{"formula": "hexagonal Hf4AgZnN2", "sg": "No. 187", "xc": "MS-PBEl", "formation energy [eV per atom]": -0.9}
{"formula": "cubic ScHfMo4", "sg": "No. 216", "case": "at 5 GPa", "xc": "PBEsol", "remark": "without LO-TO splitting", "highest zone-center phonon frequency [cm⁻¹]": 350}
{"formula": "c-boron phosphide", "case": "-1% uniaxial strain along [110]", "xc": "BLYP", "remark": "without LO-TO splitting", "highest zone-center phonon frequency [cm⁻¹]": 788, "measured": "unstrained BP (zinc blende, F-43m): highest zone-centre phonon = 794 cm⁻¹ (300 K, Raman scattering)"}
{"formula": "cooperite (platinum monosulfide)", "case": "-1.5% biaxial strain in the (100) plane", "xc": "PBEsol", "volume [Å³ per atom]": 18, "measured": "unstrained PtS (P42/mmc): volume = 18.36 Å³/atom (diffraction)"}
{"formula": "LiSePS", "sg": "Pm", "xc": "r²SCAN", "lowest optical phonon at the zone centre (negative if imaginary) [cm⁻¹]": 112.4}
{"formula": "monoclinic TlSbBr6", "sg": "No. 12", "xc": "PBEsol", "bulk modulus [GPa]": 6}
{"formula": "HfTiV4", "sg": "F-43m", "xc": "r²SCAN+D3(BJ)-ATM", "volume [Å³ per atom]": 15}
{"formula": "monoclinic ZnGa2Se3S", "sg": "No. 8", "xc": "HISS+SOC", "volume [Å³ per atom]": 23}
{"formula": "trigonal Mg4Bi", "sg": "No. 164", "xc": "r²SCAN", "formation energy [eV per atom]": 0.0}
{"formula": "monoclinic CsRbNa2TiTe4", "sg": "No. 3", "xc": "LDA", "energy of mixing from Cs2Na2TiTe4 and Rb2Na2TiTe4 in the C222 structure [meV/atom]": -1.190}
{"formula": "cubic cadmium(II) fluoride", "xc": "r²SCAN", "remark": "without LO-TO splitting", "highest zone-center phonon frequency [cm⁻¹]": 314, "measured": "highest zone-centre phonon = 315 cm⁻¹ (300 K, Raman scattering)"}
{"formula": "cubic Ba2TiSnO6", "sg": "No. 225", "xc": "r²SCAN", "remark": "doubtful: the cell and its end members may not have kept one structure", "energy of mixing from BaSnO3 and BaTiO3 in the Pm-3m structure [meV/atom]": -7.178}
{"formula": "monoclinic CaAsH", "sg": "No. 11", "case": "on the lattice of SrAsH", "xc": "PBEsol+D3", "calculated smallest direct gap [eV]": 0.742}
{"formula": "orthorhombic CsAuO2", "sg": "No. 63", "xc": "r²SCAN", "formation energy [eV per atom]": -0.9}
{"formula": "half-Heusler TiPtGe", "case": "+3% biaxial strain in the (110) plane", "xc": "PBEsol", "energy relative to the unstrained cell [meV/atom]": 24.04, "mean in-plane stress, positive in tension [GPa]": 7.341}
{"formula": "rhombohedral Ti2Ru3P2", "sg": "No. 160", "xc": "HSE06", "calculated band gap [eV]": 1.1}
{"formula": "tetragonal silver aluminium selenide (AgAlSe2)", "sg": "No. 115", "xc": "DSH", "calculated smallest direct gap [eV]": 2.349, "measured": "AgAlSe2 (I-42d): band gap = 2.5 eV"}
{"formula": "tetragonal Al6PAs5", "sg": "No. 115", "case": "at 2 GPa", "xc": "r²SCAN+rVV10", "calculated smallest direct gap [eV]": 1.689}
{"formula": "hexagonal Zr6Ga2Al", "sg": "No. 189", "xc": "r²SCAN-L", "formation energy [eV per atom]": -0.4}
{"formula": "rhombohedral calcium tin oxide (CaSnO3)", "sg": "No. 148", "case": "-1% uniaxial strain along [11-20]", "xc": "HSE06", "calculated smallest direct gap [eV]": 5.157, "energy relative to the unstrained cell [meV/atom]": 0.733, "uniaxial stress, positive in tension [GPa]": -1.743}
{"formula": "hexagonal niobium diboride", "xc": "LDA", "volume [Å³ per atom]": 9}
{"formula": "BAl3P2As2", "sg": "Pmm2", "xc": "GFN1-xTB (tight binding)", "shear modulus (Hill average) [GPa]": 28.99, "Young's modulus (Hill average) [GPa]": 77.91, "Poisson's ratio (Hill average)": 0.344, "Vickers hardness (empirical estimate) [GPa]": 4.377, "longitudinal speed of sound in a polycrystal [km/s]": 6.079, "transverse speed of sound in a polycrystal [km/s]": 2.965}
{"formula": "monoclinic MgAg2SnSe3Te", "sg": "No. 8", "xc": "PBEsol", "bulk modulus [GPa]": 48}
{"formula": "Rh3As2", "sg": "P-3m1", "xc": "rMS-RPBEl", "volume [Å³ per atom]": 15}
{"formula": "monoclinic PNO2Br6", "sg": "No. 12", "xc": "LDA", "formation energy [eV per atom]": -0.4}
{"formula": "Ca3Mg2Cu2As4", "sg": "P-3m1", "xc": "HSE06", "volume [Å³ per atom]": 22}
{"formula": "rhombohedral BaSrBiI", "sg": "No. 160", "xc": "PBEsol", "hole mass (harmonic mean over directions) [m_e]": 0.421}
{"formula": "tetragonal LaPt2Zn2", "sg": "No. 123", "xc": "HSE06", "formation energy [eV per atom]": -0.9}
{"formula": "hexagonal BaAuSn", "sg": "No. 187", "xc": "OFR2", "density of states within about 0.2 eV of the Fermi level [states/eV per atom]": 0.619, "mean Fermi velocity [10⁵ m/s]": 4.504}
{"formula": "cubic TaPt3", "sg": "No. 221", "xc": "r²SCAN", "remark": "doubtful", "electron-phonon coupling constant λ": 1.194, "electrons' mean free path at 300 K [nm]": 1.491}
{"formula": "rhombohedral Ga2AlBAs4", "sg": "No. 160", "xc": "PBEsol", "remark": "without LO-TO splitting", "highest zone-center phonon frequency [cm⁻¹]": 624}
{"formula": "monoclinic Hg2MgSTe2", "sg": "No. 8", "xc": "r²SCAN", "hole mass (harmonic mean over directions) [m_e]": 0.148}